DFT results

KLiO (space group F-43m); PBEsol; minimum optical phonon frequency ω_min at the Γ point (imaginary modes negative) 161.8 cm⁻¹; orientationally averaged electronic relative permittivity ε_r,∞ 3.269; directionally averaged long-wavelength refractive index 1.808; linear birefringence (e-ray index minus o-ray index) 0.000
orthorhombic Al4NP3 (space group Amm2), pressure: 8 GPa; PBEsol; minimum optical phonon frequency ω_min at the Γ point (imaginary modes negative) 65.62 cm⁻¹
Ta2TiVC4 (space group Pmm2); PBEsol; ρ_calc 9.974 g/cm3; nearest-neighbor distance averaged over all atoms 2.165 Å; length of lattice vector a 2.977 Å; lattice parameter b 5.562 Å; lattice constant c 5.115 Å; mean bond length between the Ti site and its 6 nearest neighbours 2.223 Å
rhombohedral ordered Cu3Te1.5Se0.5 (space group R3); r²SCAN; formation enthalpy -0.06 eV atom⁻¹
orthorhombic FrK3F4 (space group Cmmm); HISS+SOC; Debye temperature from elastic wave velocities 228.7 K
B1 GaN, uniaxial strain ∥ [001]: -2%; HSE06; calculated electronic band gap 1.73 eV [experiment: unstrained GaN (hexagonal, P63mc): band gap 3.4 eV]
monoclinic PtCl3I (space group C2/m); rVV10; average Cl nearest-neighbor distance 2.405 Å
tetragonal AgScPbO4 (space group I-4); HSE06; atomic volume 19.0 Å³/atom
cubic Zn2TiO4 (space group Fd-3m); PET-MAD-S 1.6 (machine-learned potential); atomic volume 10.7 Å³/atom [experiment: Zn2TiO4 (P4322): volume 10.81 Å³/atom (diffraction)]
trigonal MgCO3 (space group P321), uniaxial strain ∥ [0001]: +2%; evGW0@r2SCAN; calculated minimum direct energy gap 9.078 eV
K2TaNbO6 (space group Imm2), +2% biaxial strain in the (010) plane; r²SCAN; minimum optical phonon frequency ω_min at the Γ point (imaginary modes negative) 142.0 cm⁻¹; orientationally averaged electronic relative permittivity ε_r,∞ 4.574; directionally averaged long-wavelength refractive index 2.139 [experiment: KTa0.5Nb0.5O3 (alloy): refractive index 2.275 (film, at 488 nm)]
monoclinic Na2Pb2S3 (space group C2/m); HSE06; length of lattice vector a 14.06 Å; lattice parameter b 4.304 Å; lattice constant c 7.130 Å; ρ_calc 4.566 g/cm3; nearest-neighbor distance averaged over all atoms 2.683 Å; lattice angle β of the conventional cell 110.2 deg
cubic AgAl7 (space group Fm-3m); rev-vdW-DF2; electronic density of states near the Fermi level (within about 0.2 eV) 0.285 states/eV per atom
rhombohedral CsCP (space group R3m); HSE06; calculated electronic band gap 4.22 eV
orthorhombic Ga5Sb3Se3 (space group Pmm2); r2SCAN+SOC (remark: doubtful); electron band mass 0.20 m0
tetragonal FePt2Ni (space group P4/mmm), +0.5% equibiaxial strain in (001); HSE06 (remark: without LO-TO splitting); highest-frequency Γ mode without LO–TO splitting 244 cm⁻¹